Compound	Symmetry	System	Method	Result	experiment
β-H3KSi	-	-	HSE06 hybrid DFT	theoretical smallest direct gap 3.24 eV	-
As2Li2Sr	I4/mmm	-	HSE06 hybrid DFT	theoretical smallest direct gap 0.96 eV	-
H6IrLa	F-43m	-	HSE06 hybrid DFT	theoretical smallest direct gap 4.63 eV	-
BiNaO2	P42mc	-	HSE06 hybrid DFT	theoretical smallest direct gap 2.57 eV	-
Cs2HNiO5P	P21/m	-	r2SCAN meta-GGA	theoretical smallest direct gap 2.81 eV	-
VS4	C2/c	-	r2SCAN+rVV10	theoretical smallest direct gap 1.53 eV	-
EuGdLuO4	Pmc21	-	r2SCAN meta-GGA	theoretical smallest direct gap 0.14 eV	-
ClH4P	P4/nmm	-	HSE06 hybrid DFT	theoretical smallest direct gap 5.81 eV	-
BaF8Lu2	I-4m2	-	DFT (PBE)	theoretical smallest direct gap 5.55 eV	-
O2Rb2	Immm	-	r2SCAN+rVV10	theoretical smallest direct gap 2.29 eV	-
BeLiN	P21/c	-	HSE06 hybrid DFT	theoretical smallest direct gap 4.15 eV	-
ordered NiSe1.5S0.5	R-3	-	r2SCAN+rVV10	theoretical smallest direct gap 0.62 eV	-
Cs2Te3	Cmc21	-	HSE06 hybrid DFT	theoretical smallest direct gap 1.31 eV	-
AsO4Sc	Cmmm	-	DFT (PBE)	theoretical smallest direct gap 0.76 eV	-
Cl2Hf	R3m	-	HSE06 hybrid DFT	theoretical smallest direct gap 2.33 eV	-
elpasolite F6K2NaRh	-	-	DFT (PBE)	theoretical smallest direct gap 1.93 eV	-
CrVBO7	P1	no spin	r2SCAN+U	theoretical smallest direct gap 2.88 eV	-
Rb6TaNbSe8	F-43m	-	HSE06 hybrid DFT	theoretical smallest direct gap 3.44 eV; mass density 1.99 g/cm3	-
Cr2S3	R-3c	-	r2SCAN meta-GGA	theoretical smallest direct gap 1.00 eV	Cr2S3 (R-3): band gap 0.98 eV (powder, UV-Vis absorption)
AlO4Ta	Cmmm	-	HSE06 hybrid DFT	theoretical smallest direct gap 3.49 eV	-
ClF4K2Tl	P4/mmm	-	HSE06 hybrid DFT	theoretical smallest direct gap 2.29 eV	-
BiP2S6Tl	P21	-	HSE06 hybrid DFT	theoretical smallest direct gap 2.71 eV	band gap 1.81 eV (optical)
LaSe2Tl	Pmmn	-	HSEsol	theoretical smallest direct gap 2.24 eV; mass density 6.75 g/cm3; energy above the lowest-energy combination of other phases 39 meV/atom	-
CsGaTe2	Immm	-	HSE06 hybrid DFT	theoretical smallest direct gap 2.13 eV	-
BrClOPb2	Cmme	-	HSE06 hybrid DFT	theoretical smallest direct gap 3.08 eV	-
BaCe2O6Sr	Pmn21	-	HSE06 hybrid DFT	theoretical smallest direct gap 4.17 eV	-
AgBiCa2S4	Fmmm	-	HSE06 hybrid DFT	theoretical smallest direct gap 1.94 eV	-
Na2BaSe2	Pnma	-	r2SCAN+rVV10	theoretical smallest direct gap 2.84 eV	-
AtHfN	Pmmn	-	HSE06 hybrid DFT	theoretical smallest direct gap 1.94 eV	-
BrClCs4Te	I4mm	-	r2SCAN+rVV10	theoretical smallest direct gap 2.40 eV	-
BaFeO2	Cmcm	-	r2SCAN+U	theoretical smallest direct gap 2.47 eV	-
AgCl2Cs	P4/nmm	-	HSE06 hybrid DFT	theoretical smallest direct gap 4.10 eV	-